Computed values

Compound & Symmetry & Theory & Remark & Result & lab value \\
\hline
CdMg3Zn2O6 & No. 1 & MACE-MPA-0 (machine-learned potential) & - & Hill shear modulus 35.41 GPa; polycrystalline Young's modulus (Hill) 95.75 GPa; maximum zone-centre phonon frequency ω_max of the modelled cell 534.6 cm^-1; E_mix (ref. CdZn5O6 and CdMg5O6, both R3) -3.644 meV/atom & - \\
rock salt hafnium carbide & No. 225 & SevenNet-l3i5 (machine-learned potential) & - & Hill shear modulus 173.3 GPa; polycrystalline Young's modulus (Hill) 419.6 GPa; elastic stiffness constant C11 501.9 GPa; elastic stiffness constant C12 111.5 GPa; elastic stiffness constant C44 160.1 GPa & shear modulus = 193 GPa (B1 NaCl), Young's modulus = 424.4 GPa (ceramic, 298 K, sample density 11.94 g/cm3), C11 = 500 GPa, C12 = 114 GPa (B1 NaCl, 298 K), C44 = 180 GPa (B1 NaCl, 298 K) \\
Hf6NbVN8 & P2/m & MACE-MPA-0 (machine-learned potential) & - & Hill shear modulus 118.7 GPa; polycrystalline Young's modulus (Hill) 309.4 GPa; maximum zone-centre phonon frequency ω_max of the modelled cell 486.3 cm^-1; E_mix (ref. Hf3VN4 and Hf3NbN4, both R-3m) 0.704 meV/atom; Poisson's ratio (Voigt–Reuss–Hill average) 0.303; vL (polycrystal) 5.866 km s⁻¹ & - \\
ZrVB4 & No. 71 & MACE-MPA-0 (machine-learned potential) & - & Hill shear modulus 207.1 GPa; polycrystalline Young's modulus (Hill) 480.4 GPa; maximum zone-centre phonon frequency ω_max of the modelled cell 851.5 cm^-1; E_mix (ref. ZrB2 and VB2, both P6/mmm) 103.0 meV/atom; Poisson's ratio (Voigt–Reuss–Hill average) 0.160; vL (polycrystal) 9.555 km s⁻¹ & - \\
Ga2AlInO6 & No. 8 & MACE-MPA-0 (machine-learned potential) & - & Hill shear modulus 64.21 GPa; polycrystalline Young's modulus (Hill) 167.3 GPa; maximum zone-centre phonon frequency ω_max of the modelled cell 739.7 cm^-1; E_mix (ref. GaAlO3 and GaInO3, both Cm) -19.79 meV/atom; Poisson's ratio (Voigt–Reuss–Hill average) 0.302; vL (polycrystal) 6.478 km s⁻¹ & - \\
half-Heusler yttrium platinum antimonide & - & SevenNet-l3i5 (machine-learned potential) & - & Hill shear modulus 37.52 GPa; polycrystalline Young's modulus (Hill) 100.0 GPa; elastic stiffness constant C11 147.0 GPa; elastic stiffness constant C12 76.02 GPa; elastic stiffness constant C44 38.94 GPa; Poisson's ratio (Voigt–Reuss–Hill average) 0.333 & - \\
Hf4As2O4BrCl & No. 1 & MACE-MPA-0+D3(BJ) (machine-learned potential) & - & Hill shear modulus 43.49 GPa; polycrystalline Young's modulus (Hill) 117.0 GPa; maximum zone-centre phonon frequency ω_max of the modelled cell 506.0 cm^-1; E_mix (ref. Hf2AsO2Cl and Hf2AsO2Br, both P21) 1.521 meV/atom; Poisson's ratio (Voigt–Reuss–Hill average) 0.345; vL (polycrystal) 4.499 km s⁻¹ & - \\
Zn2InAl2GaO8 & No. 8 & MACE-MPA-0+D3(BJ) (machine-learned potential) & - & Hill shear modulus 66.60 GPa; polycrystalline Young's modulus (Hill) 177.7 GPa; maximum zone-centre phonon frequency ω_max of the modelled cell 729.0 cm^-1; E_mix (ref. Zn2InAl3O8 and Zn2InGa3O8, both Cm) 11.86 meV/atom & - \\
Fe4Ni & No. 69 & PET-OMat-S (machine-learned potential) & - & Hill shear modulus 58.86 GPa; polycrystalline Young's modulus (Hill) 156.2 GPa & - \\
ZrSn3O8 & No. 148 & r2SCAN+rVV10 & - & Hill shear modulus 115.5 GPa; polycrystalline Young's modulus (Hill) 298.7 GPa; Poisson's ratio (Voigt–Reuss–Hill average) 0.292; vL (polycrystal) 7.450 km s⁻¹; S-wave velocity of the polycrystalline material 4.036 km s⁻¹; Debye temperature from elastic constants 598.9 K & - \\
Ta4C3N & No. 42 & PET-MAD-S 1.6 (machine-learned potential) & - & Hill shear modulus 131.7 GPa; polycrystalline Young's modulus (Hill) 332.9 GPa; maximum zone-centre phonon frequency ω_max of the modelled cell 613.6 cm^-1; E_mix (ref. TaC and TaN, both P-6m2) -41.21 meV/atom & - \\
Hf2SSe2Te & No. 156 & rev-vdW-DF2 & - & Hill shear modulus 22.37 GPa; polycrystalline Young's modulus (Hill) 54.74 GPa; elastic stiffness constant C11 106.4 GPa; elastic stiffness constant C12 20.76 GPa; elastic stiffness constant C13 10.36 GPa; elastic stiffness constant C33 38.63 GPa & - \\
Zr3CuPd3Si2 & No. 189 & SevenNet-l3i5 (machine-learned potential) & - & Hill shear modulus 43.18 GPa; polycrystalline Young's modulus (Hill) 118.1 GPa; elastic stiffness constant C11 192.8 GPa; elastic stiffness constant C12 113.1 GPa; elastic stiffness constant C13 134.0 GPa; elastic stiffness constant C33 195.9 GPa & - \\
Bi3SbSeTe5 & Pm & PET-OMat-S+D3(BJ) (machine-learned potential) & - & Hill shear modulus 18.46 GPa; polycrystalline Young's modulus (Hill) 47.34 GPa & - \\
LuScPt2Bi2 & No. 160 & PBE & - & Hill shear modulus 40.47 GPa; polycrystalline Young's modulus (Hill) 106.3 GPa; elastic stiffness constant C11 150.2 GPa; elastic stiffness constant C12 68.02 GPa; elastic stiffness constant C13 66.03 GPa; elastic stiffness constant C33 152.6 GPa & - \\
Y3ScPt4Bi4 & No. 215 & r2SCAN & - & Hill shear modulus 46.69 GPa; polycrystalline Young's modulus (Hill) 121.2 GPa; maximum zone-centre phonon frequency ω_max of the modelled cell 204.2 cm^-1; E_mix (ref. YPtBi and ScPtBi, both F-43m) 6.086 meV/atom; Poisson's ratio (Voigt–Reuss–Hill average) 0.297; vL (polycrystal) 3.859 km s⁻¹ & - \\
PdPtGe2 & Pmn21 & SevenNet-l3i5 (machine-learned potential) & - & Hill shear modulus 24.76 GPa; polycrystalline Young's modulus (Hill) 69.53 GPa; maximum zone-centre phonon frequency ω_max of the modelled cell 210.5 cm^-1; E_mix (ref. PtGe and PdGe, both Pnma) -12.24 meV/atom; Poisson's ratio (Voigt–Reuss–Hill average) 0.404; vL (polycrystal) 3.734 km s⁻¹ & - \\
zinc blende indium antimonide & No. 216 & PET-OMat-S (machine-learned potential) & - & Hill shear modulus 16.22 GPa; polycrystalline Young's modulus (Hill) 42.57 GPa; elastic stiffness constant C11 50.19 GPa; elastic stiffness constant C12 31.53 GPa; elastic stiffness constant C44 23.49 GPa; Poisson's ratio (Voigt–Reuss–Hill average) 0.312 & shear modulus = 24.2 GPa (zincblende, isotropic polycrystal average), Young's modulus = 61.9 GPa (zincblende, isotropic polycrystal average), C11 = 67.2 GPa (single crystal, 298 K, adiabatic), C12 = 36.7 GPa (single crystal, 298 K, adiabatic), C44 = 31.07 GPa (single crystal, 200 K), Poisson's ratio = 0.298 (isotropic average of measured elastic constants) \\
In4P2AsSb & Pmm2 & LDA & doubtful & Hill shear modulus 28.22 GPa; polycrystalline Young's modulus (Hill) 73.23 GPa; Poisson's ratio (Voigt–Reuss–Hill average) 0.298; empirical-model Hv 4.261 GPa; vL (polycrystal) 4.263 km s⁻¹; S-wave velocity of the polycrystalline material 2.288 km s⁻¹ & - \\
BaGa5 & No. 191 & SevenNet-0 (machine-learned potential) & - & Hill shear modulus 3.60 GPa; polycrystalline Young's modulus (Hill) 10.49 GPa; elastic stiffness constant C11 48.74 GPa; elastic stiffness constant C12 40.25 GPa; elastic stiffness constant C13 30.65 GPa; elastic stiffness constant C33 52.96 GPa & - \\
Cd6Zn4S6TeSe3 & No. 1 & PET-OMAD-S (machine-learned potential) & - & Hill shear modulus 20.73 GPa; polycrystalline Young's modulus (Hill) 55.70 GPa; maximum zone-centre phonon frequency ω_max of the modelled cell 306.0 cm^-1; E_mix (ref. Cd3Zn2S3Se2 and Cd3Zn2S3Te2, both Cm) 0.633 meV/atom; Poisson's ratio (Voigt–Reuss–Hill average) 0.344; vL (polycrystal) 4.115 km s⁻¹ & - \\
Sn3S2Se4 & Cm & PET-OMat-S+D3(BJ) (machine-learned potential) & - & Hill shear modulus 18.57 GPa; polycrystalline Young's modulus (Hill) 47.32 GPa; Poisson's ratio (Voigt–Reuss–Hill average) 0.274 & - \\
ScIn2N3 & No. 36 & PET-OMat-S+D3(BJ) (machine-learned potential) & - & Hill shear modulus 47.79 GPa; polycrystalline Young's modulus (Hill) 127.8 GPa; Poisson's ratio (Voigt–Reuss–Hill average) 0.337; vL (polycrystal) 5.808 km s⁻¹; S-wave velocity of the polycrystalline material 2.884 km s⁻¹; Debye temperature from elastic constants 388.6 K & - \\
AlN & Fm-3m & PBE & - & Hill shear modulus 213.3 GPa; polycrystalline Young's modulus (Hill) 498.4 GPa; elastic stiffness constant C11 419.1 GPa; elastic stiffness constant C12 166.1 GPa; elastic stiffness constant C44 302.8 GPa; Poisson's ratio (Voigt–Reuss–Hill average) 0.168 & AlN (P63mc): shear modulus = 130 GPa, Poisson's ratio = 0.24 (ceramic, substrate material); AlN (hexagonal, P63mc): Young's modulus = 345 GPa \\